Simulation summary

[DFT-PBEsol] galena (PbS), neutral native lead interstitial, 32 atoms per supercell: total spin moment per cell = 0.022 μ_B, largest on-site spin moment = 0.002 μ_B
[HSE12+SOC] Hf2VN3 in P-3m1, trigonal, (10-10) surface, d_slab = 10.8 Å (remark: doubtful): EA = 3.44 eV
[r2SCAN+SOC] Mo3S3I in R-3, rhombohedral, selenium substituting for iodine, 1/4 substitution: N(E) within ~0.4 eV of E_F = 0.587 states/eV per atom
[r2SCAN+SOC] Zr4NbNi5Sn5 in R3m, rhombohedral: N(E) within ~0.4 eV of E_F = 0.302 states/eV per atom
[PBEsol+DMFT] Fe2Ir3RhPt3 in Cm, monoclinic (remark: not the ground state): largest persistent d-electron local moment in the paramagnet = 2.301 μ_B, largest equal-time local magnetic moment of any d shell = 2.651 μ_B
[HSE06+D3(BJ)] 6R-TaS2 in R3m, rhombohedral, niobium substituting for tantalum (site 2 of 2), x_Nb = 25%: N(E) within ~0.4 eV of E_F = 0.408 states/eV per atom
[DFT-HSE06] FeCo4Ge, (100)-cut slab, ≈15-Å-thick layer with the outermost Co substituted by Ir, indices in the ordered crystal's lattice basis: magnetization M = 1.53 Bohr magnetons per atom
[DFT-PBEsol] AgZnPO4 in I-4: cell volume per atom = 14.0 A^3/atom [measured: AgZnPO4 (P21/c): volume = 14.08 Å³/atom (296 K, diffraction)]
[DFT-PBEsol] Y4IrSe3 in Cmmm, orthorhombic: N(E) within ~0.4 eV of E_F = 0.585 states/eV per atom
[DFT-PBEsol] Sr3Al2SnO9 in P-3m1, trigonal: B_0 = 158 GPa
[DFT-HSE06] Sc4AsTe4 in I4/m, tetragonal: N(E) within ~0.4 eV of E_F = 0.326 states/eV per atom
[DFT-r2SCAN] Nb5Se4 in I4/m, tetragonal, zinc substituting for niobium (7-fold site), 1/15 substitution: cell length a = 9.886 Å, lattice constant c = 3.514 Å, average distance from the dopant site to its 7 nearest neighbors = 2.692 Å, relative change in volume per atom = 0.712 %
[vdW-DF-cx] Cu2MnSiSe4 in I-42m, tetragonal, antimony substituting for silicon, 1/4 substitution (remark: doubtful: it includes the strain energy of another functional's geometry): substitution energy = 1.26 eV
[DFT-PBEsol] Ga3N2As in P3m1, trigonal: N(E) within ~0.4 eV of E_F = 0.140 states/eV per atom
[DFT (LDA)] In5N2P2Sb in I-4m2, tetragonal (remark: doubtful: it includes the strain energy of another functional's geometry): formation energy = 0.01 eV atom⁻¹
[DFT-r2SCAN] VTa4NbC6 in P3m1, trigonal, neutral niobium vacancy defect, 48 atoms per supercell: average outward displacement of the defect's nearest neighbors = 0.039 Å, maximum atomic displacement in the host lattice = 0.126 Å
[PET-OMat-S+D3(BJ) (machine-learned potential)] Cd2ZnS3 in Pmn21, orthorhombic, neutral native sulfur interstitial, 24-site supercell, all Δμ = 0 relative to the elemental phases: formation energy E_f = 1.43 eV
[SG4] PdTe2 in Pnma, orthorhombic, neutral tellurium vacancy defect (site 2 of 2), 24 atoms per supercell: N(E) within ~0.4 eV of E_F = 0.508 states/eV per atom
[LDA (VWN)] InBi in P4/nmm, tetragonal: N(E) within ~0.4 eV of E_F = 0.356 states/eV per atom
[DFT-PBEsol] Cr2Co in I4/mmm: elastic modulus C44 = 107.0 GPa
[mTASK] MgHfZrAg in P4mm, tetragonal: N(E) within ~0.2 eV of E_F = 0.311 states/eV per atom, average band velocity magnitude at E_F = 5.891 10⁵ m/s
[r2SCAN+D3(BJ)-ATM] Zr2Ti3NbN6 in P3m1, neutral Nb-on-Zr antisite (site 2 of 2), 48-atom cell, from the pure elements: formation energy E_f = 1.30 eV
[r2SCAN+D3(BJ)] V3Te2Se4 in Cm, monoclinic: mass per unit volume = 6.282 g/cc, average nearest-neighbor distance = 2.470 Å, cell length a = 13.79 Å, cell length b = 3.398 Å, lattice constant c = 8.772 Å, β (conventional cell) = 111.3 °
[DFT-r2SCAN] Ti3GaN2 in P63/mmc, hexagonal, zirconium substituting for titanium (3-fold site), 1/24 substitution: cell length a = 3.010 Å, lattice constant c = 18.17 Å, average distance from the dopant site to its 3 nearest neighbors = 2.198 Å, relative change in volume per atom = 1.105 %
[vdW-DF-C09] LaPd2GeSb in Cmme, orthorhombic, tin substituting for germanium, 1/6 substitution (remark: doubtful: it includes the strain energy of another functional's geometry): substitution energy = 0.23 eV
[DFT-PBEsol] TiAl8 in I4/mmm, tetragonal, (001) surface, d_slab = 7.8 Å: surface energy per unit area = 1.35 J/m^2
[DFT-HSE06] Be12Au in I4/mmm, tetragonal, neutral beryllium vacancy defect (site 2 of 3), supercell size: 52 atoms, chemical potential limit: Au-rich (remark: doubtful: it includes the strain energy of another functional's geometry): formation energy E_f = 0.11 eV
[DFT-r2SCAN] Co11PbSi4 in Pm-3m (remark: doubtful): M_orb for the most magnetic atomic species = 0.043 μ_B
[DFT-PBEsol] Nb3Mo3Si2 in R32, rhombohedral: N(E) within ~0.4 eV of E_F = 0.454 states/eV per atom
[PET-OMat-S (machine-learned potential)] Co3Ni3Si4 in Pmm2, orthorhombic, neutral silicon vacancy defect (site 2 of 4), 30-site supercell, all Δμ = 0 relative to the elemental phases: formation energy E_f = 2.40 eV
[DFT-HSE06] Mg2YAg in F-43m, cubic: N(E) within ~0.2 eV of E_F = 0.469 states/eV per atom, average band velocity magnitude at E_F = 5.326 10⁵ m/s
[DFT-r2SCAN] ordered Sn0.4Si0.2Ge0.4 in C2/m, monoclinic: formation energy = 0.32 eV atom⁻¹